First-principles data

Within r²SCAN+U, gadolinium molybdenum oxide (Gd₂MoO₆) [I4₁/acd, no. 142] is found to have a calculated lowest direct bandgap of 2.90 eV. Experimentally, Gd2MoO6 (C2/c) has a band gap of 3.28 eV (powder, absorption edge from reflection spectrum).